| Crystal | Space group | Case | Functional | Remark | Result | experiment |
|---|---|---|---|---|---|---|
| monoclinic C1 Ge1 Sn6 | Cm | - | LAK | doubtful: it includes the strain energy of another functional's geometry | formation energy from the elements 0.47 eV per atom | - |
| simple cubic Bi | Pm-3m | started as Pm-3m | DFT-PBEsol | - | mean atomic volume 33.5 Å3/atom | Bi (R-3m): volume = 35.07 Å³/atom (78 K, diffraction) |
| monoclinic ordered Ge0.25Si0.75O2 | P2/m | +2% biaxial strain in the (010) plane, other dimensions held | DFT-PBEsol | - | theoretical minimum direct band gap 3.411 eV | - |
| monoclinic Al1 Ga2 Gd1 O6 | Cm | - | DFT-PBEsol | - | mean atomic volume 11.9 Å3/atom | - |
| trigonal Sb1 Te1 | P-3m1 | - | PBE+D3(BJ) | - | cell length a 4.295 Å; unit-cell parameter c 23.34 Å; volumetric mass density 6.663 g/cm^3; average nearest-neighbor distance 3.021 Å; minimum distance from Sb to any other atom 2.931 Å | a = 4.26, c = 23.9 Å (BiSe type) |
| orthorhombic Fe1 Li2 O3 | Cmc2_1 | +2% biaxial strain in the (100) plane, other dimensions held | DFT-r2SCAN | - | max. atomic spin moment ms 3.076 μ_B | - |
| VSnSe4 | - | sheet, -1.6% biaxial strain in its plane | DFT-PBEsol | doubtful | D(E) averaged from about 0.2 eV below to about 0.2 eV above EF 0.371 states/eV per atom; max. atomic spin moment ms 0.000 μ_B | - |
| S1 Se1 Sn1 | - | sheet | DFT-PBEsol | - | minimum optical phonon frequency ω_min at the Γ point (imaginary modes negative) 133.6 1/cm | - |
| trigonal ZnGeN2 (zinc germanium nitride) | P3m1 | +2.4% uniaxial strain along [11-20] | DFT-PBE | without LO-TO splitting | highest phonon wavenumber at q = 0 (without LO–TO splitting) 736 1/cm | unstrained ZnGeN2 (Pna21): highest zone-centre phonon = 785.9 cm⁻¹ (single crystal, polarized micro-Raman) |
| orthorhombic ordered Sn0.5Ge0.25Si0.25 | Pmm2 | - | DFT-PBEsol | - | cell length a 4.229 Å; b-axis lattice constant 4.284 Å; unit-cell parameter c 6.090 Å; volumetric mass density 5.089 g/cm^3; average nearest-neighbor distance 2.551 Å | - |
| cubic Ga1 O2 Tl1 | Fd-3m | at 5 GPa | DFT-r2SCAN | - | cell length a 8.192 Å; volumetric mass density 7.397 g/cm^3; average nearest-neighbor distance 2.179 Å; average distance from the Tl site to its 20 nearest neighbors 3.457 Å | - |
| rhombohedral ordered In0.5Al0.5N | R3m | - | mBJ | - | mh* (harmonic average over directions) 0.615 mₑ | - |